Simulation summary

DFT-PBEsol run on Ga3Al2AsSb4 (Imm2), +4.5% shear strain between [100] and [001] finished: mean distance to the nearest neighbour = 2.590 Å, shortest distance from Sb to its first shell of neighbours = 2.612 Å, longest distance from Sb to its first shell of neighbours = 2.676 Å
PBE+D3(BJ) run on CuAu-ordered Ga0.5Al0.5As (remark: without LO-TO splitting) finished: top optical phonon = 371 cm-1
PET-OMAD-S (machine-learned potential) run on AlSbZn6 (R-3m, rhombohedral) (remark: without LO-TO splitting) finished: top optical phonon = 210 cm-1
DFT-PBEsol run on N3NaSi2 (Cmc21, orthorhombic), -0.8% uniaxial strain along [010] finished: lattice constant a = 9.514 Å, lattice constant b = 5.459 Å, lattice constant c = 4.890 Å, density = 3.170 g/cm³, mean distance to the nearest neighbour = 1.828 Å, shortest distance from Si to its first shell of neighbours = 1.683 Å; vs measured: N3NaSi2 (Cmc21): a = 9.468, b = 5.502, c = 4.878 Å (293 K, powder X-ray diffraction, on the paper's own axes)
DFT-r2SCAN run on CoAl (Pm-3m), on the lattice of IrAl finished: elastic Debye temperature = 451.3 K; vs measured: unstrained CoAl (Pm-3m): Debye temperature 630 K (calorimetric, adiabatic low-temperature calorimetry)
DFT-PBEsol run on AlFe2Mo (Fm-3m, cubic) finished: net moment = 0.20 μB/atom
PET-OMat-S (machine-learned potential) run on B2MnMoW (Cmmm, orthorhombic) finished: volume = 10.6 Å³/atom
DFT (LDA) run on Te2Ti (P63/mmc, hexagonal), on the lattice of MoTe2 finished: density of states within about 0.2 eV of the Fermi level = 0.714 states/eV per atom
DFT-PBE run on BBaF4I (F-43m, cubic) (remark: doubtful) finished: mean electron mass = 0.42 m_e
DFT-PBE run on LiRu2Tl (I4/mmm, tetragonal) finished: density of states within about 0.2 eV of the Fermi level = 1.117 states/eV per atom, mean Fermi velocity = 3.847 10⁵ m/s, spin polarisation near the Fermi level = -12.76 %, largest spin moment on one atom = 1.034 μB
PET-MAD-S 1.6+D3(BJ) (machine-learned potential) run on moissanite-6H (CSi), started as P63mc (form 1) finished: volume = 10.2 Å³/atom; vs measured: volume 10.36 Å³/atom (6-layer polytype, diffraction)
DFT-PBEsol run on GeO8SnZr2 (P-4m2, tetragonal) finished: calculated smallest direct gap = 0.999 eV